Computed values

| Crystal | Symmetry | Theory | Result | expt. |
|---|---|---|---|---|
| Ca2Se | R-3m | DFT-PBE | mass per unit volume 2.69 g/cm³; energy relative to competing phases 67 meV/atom; cohesive energy 3.43 eV atom⁻¹; DOS at E_F 0.40 per eV per atom | - |
| LiBi | Pnma | r²SCAN+rVV10 | average volume per atom 24 Å3/atom | - |
| BaAg2Sb2 | I4/mmm | DFT (r2SCAN) | rms Fermi velocity 7.38 10⁵ m/s; ω_p,mid/ω_p,min 3.1 | - |
| Na2TiO3 | C2/m | hybrid DFT (HSE06) | average volume per atom 11 Å3/atom | - |
| CaSnAsBr3 | P3m1 | r²SCAN+rVV10, averaged at 300 K | avg. m_h* 0.73 m0 | - |
| SrLaTl2As3 | P21/m | r²SCAN+rVV10 | mass per unit volume 6.88 g/cm³; energy relative to competing phases 53 meV/atom; cohesive energy 3.73 eV atom⁻¹; DOS at E_F 0.01 per eV per atom | - |
| AuSbO4 | Cmmm | r²SCAN+rVV10 | calculated Kane energy parameter of the lowest vertical band-to-band transition 0.00 eV | - |
| 1T-platinum ditelluride | - | optB86b-vdW | average volume per atom 25 Å3/atom | volume = 24.43 Å³/atom (diffraction) |
| NbO2Cl (niobium dioxide chloride) | Ama2 | optB86b-vdW | mass per unit volume 3.62 g/cm³; energy relative to competing phases 23 meV/atom | - |
| Ba2AuCdPb6 | Amm2 | DFT (r2SCAN) | min. optical phonon freq. 19 1/cm; highest zone-centre vibrational wavenumber excluding the longitudinal-optical (LO) shift 133 1/cm; vibrational frequency of barium moving in phase with its own copies 51 1/cm | - |
| half-Heusler LiMgSb | - | a calculation of effective masses (r²SCAN on HSE06's structure, without spin-orbit coupling) | avg. m_h* 0.47 m0; electron effective mass for density of states calculations 0.67 m0; lightest principal electron mass 0.31 m0; effective electron mass m_n* in the direction of largest mass 0.31 m0; vertical energy gap from the conduction band edge to the next band up 0.99 eV; m*_DOS,h 1.84 m0 | - |
| BeZnSn2As4 | I-4 | DFT (r2SCAN) | net spin moment 0.0 μB per atom | - |
| irarsite (IrAsS) | P213 | r²SCAN with spin-orbit coupling | spin splitting at the bottom of the conduction band with the r2SCAN meta-GGA 0.000 meV; VB-edge spin splitting Δ_v from r2SCAN 135 meV; α_R (CBM, r2SCAN) 0.02 eV Å; r2SCAN VBM valley splitting 0.000 meV | - |
| NaSrSb | Pnma | r²SCAN+rVV10 | average volume per atom 32 Å3/atom | - |
| LiCa2Al | P4/mmm | DFT-PBEsol | mass per unit volume 1.73 g/cm³; DOS at E_F 0.76 per eV per atom | - |
| antifluorite diiridium phosphide | - | DFT (r2SCAN) | mass per unit volume 16.16 g/cm³; energy relative to competing phases -61 meV/atom; cohesive energy 6.35 eV atom⁻¹; DOS at E_F 0.25 per eV per atom | density = 16.163 g/cm³ (x-ray) |